Computed values

- cubic ReO3 [Pm-3m], at 20 GPa: PBEsol ⟨v_F⟩ 9.350 10⁵ m/s, direction-averaged ω_p 6.144 eV, (ρλ)_avg over directions 12.47 10⁻¹⁶ Ω m²; vs experiment: ReO3 (Pm-3m) at ambient pressure: plasma energy 5.5 eV
- HfTiCN [P4/mmm]: PBEsol (remark: without LO-TO splitting) maximum zone-center phonon frequency (no LO-TO splitting) 649 cm-1
- HfSiC2 [P-4m2], +1.5% biaxial strain in the (001) plane: LAK V/N 13.5 Å^3/atom
- Pd₂BaP₂ [I4/mmm]: PET-OMAD-S (machine-learned potential) c44 59.76 GPa, VRH Poisson's ratio 0.315, v_L (polycrystal) 4.688 km s⁻¹, polycrystalline transverse sound velocity 2.435 km s⁻¹, Debye characteristic temperature from elastic data 307.5 K
- Heusler InAg₂Sc: PBEsol (remark: without LO-TO splitting) maximum zone-center phonon frequency (no LO-TO splitting) 201 cm-1
- scandium nitride (ScN) [Fm3̄m], on the lattice of LuN: PBEsol mean nearest-neighbour distance 2.355 angstrom, average of the 6 shortest interatomic distances from the Sc site 2.355 angstrom
- B1 barium sulfide: PBE G_Hill 24.50 GPa, Young's modulus E in the Hill approximation 61.51 GPa, c11 90.52 GPa, c12 17.63 GPa, c44 18.68 GPa
- Co₂YSi₂ [I4/mmm]: PET-OMAD-S (machine-learned potential) (remark: without LO-TO splitting) maximum zone-center phonon frequency (no LO-TO splitting) 415 cm-1